compound	symmetry	functional	formation energy [eV/atom]	experimental value
PdSe2O5	C2/c	HSE06+D3	-0.65	-
Cu8RhB8C31N32	P1	r2SCAN meta-GGA	0.25	-
Cs3MnCl6	I4/mmm	r²SCAN+U+rVV10	-1.87	-
Sc6Ru7Al16	#225	DFT (PBEsol)	-0.65	-
CaY3Mg8	#156	r2SCAN meta-GGA	-0.11	-
alpha-cadmium phosphide	-	r²SCAN+rVV10	-0.12	formation enthalpy = -120 kJ/mol (298 K, thermochemical tables)
NbMo2Re	#71	r2SCAN meta-GGA	-0.13	-
Ca7AuNb8F48	#2	r2SCAN meta-GGA	-3.49	-